First-principles data

When the (010) surface of SnGeSb2Te5 (Cm) (12.2 Å film) is calculated with HSE, the electron affinity is 3.88 eV. When the (100) surface of Bi2Pd (I4/mmm) (6.7 Å film) is calculated with GGA-PBEsol, the work function is 4.27 eV. When orthorhombic SnS (Pnma, no. 62) is calculated with WC, the volume is 23.9 Å³ per atom. In experiments on it, the volume is 24.54 Å³/atom (diffraction). When the (1 1 0) facet of fluorite-type CoSi<sub>2</sub> (Fm-3m, no. 225) (9.4 Å thin film) is calculated with revPBE, the density of states within about 0.2 eV of the Fermi level is 0.556 states/eV per atom. When a neutral Ti-on-P antisite in TiPBr (P3m1) (27-atom cell) is calculated with PBE+D3(BJ) (remark: doubtful), the net spin moment of the cell is 0.406 μB and the largest spin moment on one atom is 0.100 μB. When Sn3S5Se (Cm) is calculated with DFT-LDA (remark: doubtful), the mean electron mass is 0.35 electron masses. When a free-standing 2D crystal of GeBiAsSe<sub>4</sub> is calculated with GGA-PBEsol (remark: doubtful), the ionization potential is 4.98 eV. We ran DFT-LDA on the (10-10) surface of RbC8 (P6/mmm) (4.3 Å film) and found that its surface energy is 2.54 J/m². When hexagonal SiGeO<sub>4</sub> (P6<sub>3</sub>, no. 173) is calculated with r²SCAN+rVV10, the mean electron mass is 0.53 electron masses. When a (110) film of ScSe (about 12 Å thick, with P for the outermost Se) is calculated with GGA-PBEsol, the work function is 3.61 eV. When the (0 0 1) facet of rutile-type CrO<sub>2</sub> (4.4 Å thin film) is calculated with WC, the ionization potential is 6.43 eV. We ran DFT-LDA on the (0 0 1) facet of orthorhombic Al<sub>4</sub>Cu (Immm, no. 71) (14.0 Å thin film) and found that its density of states within about 0.2 eV of the Fermi level is 0.429 states/eV per atom. When cubic FeMn<sub>3</sub> (Pm-3m, no. 221) is calculated with PET-OMat-S (machine-learned potential), the energy of formation is -0.03 eV per atom. When a neutral H interstitial in Rh (Fm-3m) (27-atom cell) is calculated with GGA-PBEsol, the density of states within about 0.4 eV of the Fermi level is 1.302 states/eV per atom. We ran HSE06@PBE on a free-standing 2D crystal of monoclinic In<sub>6</sub>Se<sub>3</sub>Te<sub>2</sub>S (Cm, no. 8) (2L) and found that its theoretical band gap is 1.56 eV. When the (100) surface of Mo2AsP (Pmn21) (8.2 Å film) is calculated with GGA-PBEsol, the density of states within about 0.2 eV of the Fermi level is 0.775 states/eV per atom. When the (111) surface of purple plague (Al2Au) (Fm-3m) (6.9 Å film) is calculated with GGA-PBEsol, the mean distance to the nearest neighbour is 2.573 Å, the distance between the film's outermost nuclei is 4.957 Å and the shortest distance between two atoms is 2.553 Å. We ran r²SCAN on Br at the Se position (4-fold site) in tetragonal Ag<sub>4</sub>CsSe<sub>3</sub> (P4/mmm, no. 123) (sublattice concentration 1/12) and found that its substitution energy is -1.32 eV. We ran PBE+D3(BJ) on NdLaBr4 (C2/m) and found that its energy of formation is -2.08 eV per atom. When a neutral vacant O site in rhombohedral MnO (R-3m, no. 166) (simulation box of 28 atoms) is calculated with GGA-PBEsol, the net spin moment of the cell is 0.000 μB and the largest spin moment on one atom is 4.272 μB. When a nanosheet of CdMgCl₄ is calculated with revPBE+D3, the ionization potential is 8.05 eV. We ran HSEsol on rhombohedral ZnMnTe<sub>2</sub> (R3m, no. 160) (remark: not the ground state; doubtful: the step to a band edge, which was taken from another method's bands, may not hold here) and found that its theoretical widest gap near the Fermi level is 1.267 eV and its theoretical gap between filled and empty levels is 1.267 eV. Experimentally, ZnMnTe2 (alloy, F-43m) has an optical gap of 2.0 eV (UV-vis-NIR absorption edge). When the (0 1 0) facet of orthorhombic SnPb<sub>4</sub>S<sub>5</sub> (Immm, no. 71) (5.8 Å thin film) is calculated with r²SCAN, the ionization potential is 4.43 eV. We ran BLYP on tetragonal TiBaS<sub>2</sub>O (P4/mmm, no. 123) (remark: doubtful: the cell and its end members may not have kept one structure) and found that its energy of mixing from BaTiO3 and BaTiS3 in the Pm-3m structure is 48.09 meV/atom.